Calculated properties

Compound; Symmetry; Case; Method; Theoretical bandgap [eV]; lab value
CdZr(110) slab; P4/nmm, No. 129; 4.3 Å film; LDA; 0.0; -
GaNi8Pt2(110) slab; C2/m, No. 12; 3.5 Å film; PBEsol; 0.0; -
Pt4Rh4Ru; -; film, in (100) orientation,, about 8 Å thick (on the ordered crystal's own axes), with Ni for the outermost Pt; HSE06; 0.0; -
GaZn2Ti3; P4/mmm, No. 123; -; HSE06; 0.0; -
TiNi4Al5; P4/mmm; (110) surface, 8.1 Å film; PBEsol; 0.0; -
NiCuAl; I4mm; (110) surface, 8.2 Å film; PBEsol; 0.0; -
Bi3SnAu3; -; film, in (10-11) orientation,, about 14 Å thick (on the ordered crystal's own axes), with Pb for the outermost Bi; r2SCAN; 0.0; -
Co2Sb3; R-3c, No. 167; -; HSE06; 0.0; -
BiInS3; Pnma; (001) surface, 13.0 Å film; r2SCAN; 2.0; BiInS3 (Pnma): band gap 1.3 eV (film, 500 nm, optical absorption)
BaSiS3; C2/m, No. 12; -; HSE06; 3.9; -
PtZr2Si2(100) slab; Immm, No. 71; 7.6 Å film; HSE06; 0.0; -
Ga2Cu2LaMg(11-20) slab; P-3m1, No. 164; 8.5 Å film; HSE06; 0.0; -
YLi2O6I(11-20) slab; R-3, No. 148; 5.1 Å film; HISS; 3.8; -
cubic TaAgO3; -; -; DD-r2SCANH+SOC; 3.9; -
TiNbMo6; P4/mmm; -; PBEsol; 0.0; -
UCs2O4(100) slab; I4/mmm, No. 139; 8.7 Å film; r2SCAN; 1.6; -